Simulation summary

Q: What does DFT (PBEsol) give for Y$_2$Al$_3$As$_2$ in C2/m, monoclinic?
A: The lattice parameter along the a axis is 10.35 Å, the cell parameter along the b axis is 3.809 Å, the c is 7.015 Å, the theoretical density is 4.910 g/cm^3, the mean nearest-neighbour distance is 2.731 Å and the β angle of the conventional unit cell is 92.46 °.

Task: estimate the DFT (PBEsol) result for beta-tin-type InSb in I-4m2.
Answer: lattice parameter along the a axis 5.816 Å, c 3.166 Å, theoretical density 7.339 g/cm^3, mean nearest-neighbour distance 3.014 Å and shortest interatomic distance 3.014 Å
Experiment gives InSb (F-43m) a density of 5.77 g/cm³ (300 K).

Q: What does DFT (PBE) give for Mo in Im-3m?
A: The lattice parameter along the a axis is 3.162 Å, the theoretical density is 10.08 g/cm^3, the mean nearest-neighbour distance is 2.738 Å and the mean Mo–neighbor distance (8 nearest neighbors) is 2.738 Å.
Experiment gives Mo (Im-3m) a = 3.15 Å and a density of 10.2 g/cm³ (bc cubic, 293 K).

Q: What does DFT (PBE) give for Ga$_3$Ge$_2$ in R-3m, rhombohedral?
A: The lattice parameter along the a axis is 3.009 Å and the c is 36.63 Å.

Task: estimate the DFT (PBE) result for AgBiS$_2$ in R-3m, rhombohedral.
Answer: lattice parameter along the a axis 4.047 Å, c 19.08 Å, theoretical density 7.011 g/cm^3, mean nearest-neighbour distance 2.811 Å and shortest interatomic distance 2.795 Å
Experiment gives it a = 4.07, c = 19.06 Å (β, matildite). Experiment gives AgBiS2 (matildite, P-3m1) a density of 7.07 g/cm³.

Q: What does DFT (r2SCAN) give for PbSO$_3$ in P2$_1$/m, monoclinic?
A: The lattice parameter along the a axis is 4.506 Å, the cell parameter along the b axis is 5.341 Å, the c is 6.352 Å, the theoretical density is 6.490 g/cm^3, the mean nearest-neighbour distance is 1.742 Å and the β angle of the conventional unit cell is 105.9 °.
In experiments on PbSO3 (P21/m), a = 4.505, b = 5.333, c = 6.405 Å (X-ray diffraction, on the paper's own axes) and the density is 6.4 g/cm³ (scotlandite, monoclinic, calculated from X-ray cell).

Task: estimate the DFT (PBE) result for N substituting for O (next to 2 Nb) in TaNbO5 in P2/m (1 in 20).
Answer: lattice parameter along the a axis 3.855 Å, cell parameter along the b axis 7.783 Å, c 6.886 Å, average distance from the impurity site to the 2 nearest atoms 1.943 Å and relative variation of the volume per atom 0.572 %

Task: estimate the DFT (PBE) result for TaNb$_2$P$_3$ in P-6m2, hexagonal.
Answer: lattice parameter along the a axis 3.327 Å, c 10.02 Å, theoretical density 7.950 g/cm^3, mean nearest-neighbour distance 2.545 Å and shortest interatomic distance 2.545 Å

Q: What does DFT (PBE) give for Ti substituting for Al in YAl2N3 in P-3m1 (1 in 8)?
A: The lattice parameter along the a axis is 3.096 Å, the c is 7.629 Å, the average distance from the impurity site to the 6 nearest atoms is 2.136 Å and the relative variation of the volume per atom is 0.321 %.

Task: estimate the DFT (PBEsol) result for ZrVF$_6$ in I4/mmm, tetragonal.
Answer: lattice parameter along the a axis 5.709 Å and c 8.070 Å

Q: What does DFT (PBE) give for a (111) thin film of AlCu$_3$ (thickness ≈ 8 Å)?
A: The lattice parameter along the a axis is 5.230 Å, the mean nearest-neighbour distance is 2.588 Å and the thickness between the outermost atoms is 6.569 Å.

Q: What does DFT (PBEsol) give for a Ba substitutional on La in KLaO$_2$ in R-3m, rhombohedral (substitution level 1/7)?
A: The lattice parameter along the a axis is 3.711 Å, the average distance from the impurity site to the 6 nearest atoms is 2.628 Å and the relative variation of the volume per atom is 1.330 %.